DFT results

We ran PBEsol on Ni2GeSi [No. 26] (uniaxial strain ε = -0.5% along [010]) and found that its density of states within about 0.2 eV of the Fermi level is 0.272 states/eV per atom, its energy relative to the unstrained cell is 0.131 meV/atom and its uniaxial stress, positive in tension is -0.602 GPa.

When CaPbTi2O5Te [Amm2] is calculated with PBE (remark: without LO-TO splitting), the highest zone-center phonon is 793 cm⁻¹.

We ran HSE06@PBE on WMoSe4 [No. 164] and found that its theoretical smallest direct gap is 1.790 eV. As measured, WMoSe4 (alloy, P63/mmc) has a smallest direct gap of 1.56 eV (optical absorption at room temperature).

We ran PET-MAD-S 1.6 (machine-learned potential) on SnBiSbS4 [No. 160] (remark: doubtful: it includes the strain energy of another functional's geometry) and found that its formation energy is -0.35 eV per atom.

When Ta2NbN3 [P-6] is calculated with MACE-MPA-0 (machine-learned potential) (remark: without LO-TO splitting), the highest zone-center phonon is 547 cm⁻¹.

We ran PBE on Hf2Zr5N7 [No. 166] (-2.25% biaxial strain in (0001), no Poisson relaxation) and found that its density of states within about 0.4 eV of the Fermi level is 0.314 states/eV per atom, its energy relative to the unstrained cell is 24.07 meV/atom and its mean in-plane stress, positive in tension is -14.70 GPa.

When gallium(III) phosphide (GaP) [No. 186] (with the lattice vectors of GaAs) is calculated with LDA, the shear modulus (Hill average) is 48.65 GPa, the Young's modulus (Hill average) is 110.1 GPa, the elastic constant C11 is 120.2 GPa, the elastic constant C12 is 20.35 GPa and the elastic constant C13 is 8.12 GPa. Measurements on unstrained GaP (F-43m) find a shear modulus of 56.5 GPa and a Young's modulus of 142 GPa.

We ran r²SCAN+rVV10 on FeNbTe3 [No. 11] (alternating spin-up and spin-down (010) planes) (remark: doubtful: it includes the strain energy of another functional's geometry) and found that its energy relative to the ferromagnetic start is -18.39 meV per Fe atom.